Calculated properties

beta-PbF2 / rVV10 / longitudinal speed of sound: 3.69 km/s / transverse speed of sound: 1.72 km/s / Debye temperature: 221 K; vs measured: longitudinal speed of sound = 3.431 km/s (fluorite, 300 K, Hill average of single-crystal elastic constants, ultrasonic pulse), transverse speed of sound = 1.7 km/s (fluorite, 298 K, Hill average of single-crystal elastic constants, resonance), Debye temperature = 221.2 K (fluorite, 300 K, from elastic constants, from room-temperature elastic constants, Hill average, ultrasonic pulse)
CeB6 in Pm-3m / optB88-vdW / longitudinal speed of sound: 8.28 km/s / transverse speed of sound: 5.03 km/s / Debye temperature: 744 K; vs measured: Debye temperature = 520 K (diffraction, x-ray)
rocksalt RbCl in Fm-3m / DFT (LDA) / longitudinal speed of sound: 3.36 km/s / transverse speed of sound: 1.78 km/s / Debye temperature: 173 K; vs measured: longitudinal speed of sound = 3.094 km/s (rock salt, 300 K, Hill average from single-crystal stiffnesses, ultrasonic pulse), transverse speed of sound = 1.653 km/s (rock salt, 300 K, Hill average of single-crystal elastic constants, ultrasonic pulse), Debye temperature = 168 K (rocksalt, calorimetric, low-temperature limit)
C2 Lu1 Ni1 in Amm2 / RPBE / longitudinal speed of sound: 5.55 km/s / transverse speed of sound: 3.22 km/s / Debye temperature: 460 K; vs measured: C2 Lu1 Ni1 (monoclinic CDW superstructure, Cm): Debye temperature = 500 K (single crystal, calorimetric, low temperature specific heat)
C15 HfZn2 / rev-vdW-DF2 / longitudinal speed of sound: 4.32 km/s / transverse speed of sound: 2.38 km/s / Debye temperature: 312 K; vs measured: Debye temperature = 289 K (calorimetric, low-temperature thermal measurement)
alpha-CsCl in Pm-3m / revPBE / longitudinal speed of sound: 2.17 km/s / transverse speed of sound: 1.13 km/s / Debye temperature: 97.1 K; vs measured: longitudinal speed of sound = 2.839 km/s (CsCl structure, polycrystal, derived from elastic constants and density, VRH average), transverse speed of sound = 1.576 km/s (CsCl type, 293 K, Hill average from single-crystal constants, ultrasonic pulse), Debye temperature = 159 K (CsCl structure, 298 K, from elastic constants)
Ce1 Te3 in Cmcm / vdW-DF-cx / longitudinal speed of sound: 3.28 km/s / transverse speed of sound: 1.85 km/s / Debye temperature: 192 K
CeNi2Al3 in P6/mmm / DFT-r2SCAN / longitudinal speed of sound: 6.13 km/s / transverse speed of sound: 3.65 km/s / Debye temperature: 476 K
Ba2 Bi1 Fe1 S5 in Pnma / DFT-PBE / longitudinal speed of sound: 3.35 km/s / transverse speed of sound: 1.92 km/s / Debye temperature: 208 K
Cu / r2SCAN+D3 / longitudinal speed of sound: 5.25 km/s / transverse speed of sound: 2.58 km/s / Debye temperature: 378 K; vs measured: longitudinal speed of sound = 5.01 km/s (approximate), transverse speed of sound = 2325 m/s (293 K), Debye temperature = 343 K (compiled low-temperature limit)
tetragonal TlInTe2 in I4/mcm / SCAN / longitudinal speed of sound: 2.45 km/s / transverse speed of sound: 1.38 km/s / Debye temperature: 141 K; vs measured: Debye temperature = 148 K (TlSe type)
1T-NiTe2 in P-3m1 / vdW-DF2 / longitudinal speed of sound: 2.84 km/s / transverse speed of sound: 1.41 km/s / Debye temperature: 140 K
rocksalt NaBr in Fm-3m / r2SCAN+D4 / longitudinal speed of sound: 3.57 km/s / transverse speed of sound: 2.07 km/s / Debye temperature: 229 K; vs measured: longitudinal speed of sound = 3.357 km/s (rock salt, 298 K, Hill average of single-crystal elastic constants, ultrasonic pulse), transverse speed of sound = 1.912 km/s (NaCl structure, polycrystal, derived from elastic constants and density, VRH average), Debye temperature = 225 K (cubic, single crystal)
As1 C1 V2 in P6_3/mmc / rev-vdW-DF2 / longitudinal speed of sound: 7.43 km/s / transverse speed of sound: 4.24 km/s / Debye temperature: 612 K; vs measured: Debye temperature = 444 K (211 MAX phase, calorimetric)
α-Cr / BEEF-vdW / longitudinal speed of sound: 6.70 km/s / transverse speed of sound: 4.17 km/s / Debye temperature: 591 K; vs measured: longitudinal speed of sound = 6.65 km/s (isotropic), transverse speed of sound = 3980 m/s (A2 (bcc), 323 K), Debye temperature = 630 K (low-temperature value)
Hf2InC MAX phase in P6_3/mmc / DFT-PBEsol / longitudinal speed of sound: 4.84 km/s / transverse speed of sound: 2.93 km/s / Debye temperature: 373 K; vs measured: Debye temperature = 330 K (211 MAX phase, calorimetric)
chalcopyrite CuInTe2 / DFT (LDA) / longitudinal speed of sound: 3.70 km/s / transverse speed of sound: 1.89 km/s / Debye temperature: 204 K; vs measured: longitudinal speed of sound = 3.52 km/s (at room temperature, by ultrasonic pulse-echo, on a polycrystal), transverse speed of sound = 1.853 km/s (polycrystal, 295 K, ultrasonic pulse-echo), Debye temperature = 195 K (calorimetric, specific heat)
fluorite-type SrF2 / AM05 / longitudinal speed of sound: 5.16 km/s / transverse speed of sound: 2.83 km/s / Debye temperature: 371 K; vs measured: longitudinal speed of sound = 5.208 km/s (fluorite, 300 K, Hill average of single-crystal constants, ultrasonic pulse), transverse speed of sound = 2.844 km/s (fluorite, 300 K, Hill average of single-crystal constants, ultrasonic pulse), Debye temperature = 380 K
chalcopyrite CuInSe2 in I-42d / r2SCAN+rVV10 / longitudinal speed of sound: 4.06 km/s / transverse speed of sound: 1.99 km/s / Debye temperature: 228 K; vs measured: longitudinal speed of sound = 3.77 km/s (diamond-like, literature experiment), transverse speed of sound = 2.1 km/s (diamond-like, literature experiment), Debye temperature = 218 K (chalcopyrite)
chalcopyrite AgGaS2 / DFT-PBEsol / longitudinal speed of sound: 4.61 km/s / transverse speed of sound: 2.14 km/s / Debye temperature: 258 K; vs measured: Debye temperature = 255 K (single crystal)
bcc Ta / r2SCAN+rVV10 / longitudinal speed of sound: 4.22 km/s / transverse speed of sound: 2.02 km/s / Debye temperature: 259 K; vs measured: longitudinal speed of sound = 4159 m/s (293 K), transverse speed of sound = 2090 m/s (isotropic, derived from tabulated elastic moduli), Debye temperature = 240 K (bcc)
Al5 Co2 in P6_3/mmc / AM05 / longitudinal speed of sound: 7.65 km/s / transverse speed of sound: 4.54 km/s / Debye temperature: 628 K; vs measured: Debye temperature = 601 K (single crystal, calorimetric, relaxation calorimetry)
marcasite-type RuSb2 / revPBE / longitudinal speed of sound: 4.95 km/s / transverse speed of sound: 2.96 km/s / Debye temperature: 343 K; vs measured: Debye temperature = 359 K (single crystal, calorimetric, specific heat)
L21 Pd2HfAl / vdW-DF-cx / longitudinal speed of sound: 4.31 km/s / transverse speed of sound: 1.44 km/s / Debye temperature: 193 K; vs measured: Debye temperature = 182 K (polycrystal, calorimetric, T³ term of the low-temperature heat capacity)
Ni1 O1 in Fm-3m / r2SCAN+U / longitudinal speed of sound: 7.25 km/s / transverse speed of sound: 3.99 km/s / Debye temperature: 631 K; vs measured: longitudinal speed of sound = 6.58 km/s (298 K), transverse speed of sound = 3.68 km/s (293 K), Debye temperature = 595 K (single crystal, calorimetric, low-temperature specific heat)
cubic antiperovskite MgNi3C / revPBE / longitudinal speed of sound: 6.18 km/s / transverse speed of sound: 2.93 km/s / Debye temperature: 427 K; vs measured: Debye temperature = 280 K (polycrystal, calorimetric, relaxation calorimetry)
Bi4 Ce3 Pd3 in I-43d / RPBE / longitudinal speed of sound: 3.20 km/s / transverse speed of sound: 1.68 km/s / Debye temperature: 188 K
Co2SiO4 in Pnma / r2SCAN+U / longitudinal speed of sound: 7.09 km/s / transverse speed of sound: 3.71 km/s / Debye temperature: 560 K; vs measured: longitudinal speed of sound = 7 km/s (300 K, isotropic average from elastic moduli), transverse speed of sound = 3.621 km/s (300 K, isotropic average from elastic moduli), Debye temperature = 551 K (300 K, from elastic constants)
rhombohedral Sb in R-3m / DFT-r2SCAN / longitudinal speed of sound: 3.24 km/s / transverse speed of sound: 1.97 km/s / Debye temperature: 193 K; vs measured: longitudinal speed of sound = 3140 m/s, or 3.14 km/s (α-As type), transverse speed of sound = 1.73 km/s (293 K), Debye temperature = 200 K (0 to 300 K, approximate value)
orthorhombic ZnSb in Pbca / DFT-r2SCAN / longitudinal speed of sound: 4.01 km/s / transverse speed of sound: 2.35 km/s / Debye temperature: 266 K; vs measured: longitudinal speed of sound = 3.912 km/s (300 K, Hill average of the ultrasonic elastic constants of Balazyuk et al.), transverse speed of sound = 2.25 km/s (at room temperature, from ultrasonic elastic constants), Debye temperature = 225 K (orthorhombic, 80 K)
B1 RbBr / revPBE / longitudinal speed of sound: 2.36 km/s / transverse speed of sound: 1.36 km/s / Debye temperature: 123 K; vs measured: longitudinal speed of sound = 2.587 km/s (NaCl structure, polycrystal, derived from elastic constants and density, VRH average), transverse speed of sound = 1.403 km/s (isotropic speed), Debye temperature = 131 K (calorimetric, limit T to 0 K)
Ba4Cu3Ge20 in Pm-3n / r2SCAN+rVV10 / longitudinal speed of sound: 4.33 km/s / transverse speed of sound: 2.37 km/s / Debye temperature: 279 K; vs measured: Debye temperature = 258 K (clathrate, single crystal, single-crystal X-ray diffraction)